Sr2MgAu3Al4 (No. 115), neutral gold antisite on the aluminum site (site 2 of 3), 30-atom simulation cell, with respect to the elemental phases | r²SCAN+SOC (remark: doubtful: it includes the strain energy of another functional's geometry) | defect formation energy 0.63 eV
Fe3Pt4PdNi4 (No. 6), neutral nickel antisite on the iron site (next to 5 Ni and 7 Pt), 24-atom simulation cell, with respect to the elemental phases | r2SCAN | defect formation energy 0.64 eV
HfNbCrN3 (C2/m) | MACE-MPA-0 (machine-learned potential) (remark: not the ground state) | Voigt–Reuss–Hill shear modulus 77.39 GPa | polycrystalline Young's modulus (Hill) 205.8 GPa | Poisson's ratio (Voigt–Reuss–Hill average) 0.330 | polycrystalline P-wave velocity 5.666 km s⁻¹ | polycrystalline shear wave velocity 2.856 km s⁻¹ | θD from elastic constants 433.2 K
Al11RhO18 (No. 1), middle dopant pair | HSE06 | shortest Rh–Rh distance 3.851 Å
Na2TiGeO5 (No. 129), neutral titanium vacancy, 36-site supercell | r2SCAN | maximum host-atom displacement 0.634 Å
LiC12 (P6/mmm), sheet, 2 layers | LDA | theoretical bandgap 0.00 eV; vs measured: bulk LiC12 (P6/mmm): band gap 0 eV (a metal, no gap)
NiBiO4 (No. 109) | rMS-RPBEl | theoretical bandgap 0.00 eV
Sr2InTaO6 (No. 12), sulfur-for-oxygen substitution (3-fold site), 1 in every 24 substituted | M05 | theoretical largest Eg near the Fermi energy 5.722 eV | theoretical E_LUMO − E_HOMO 5.722 eV; vs measured: undoped Sr2InTaO6 (P21/c): band gap 3.84 eV (powder, diffuse reflectance)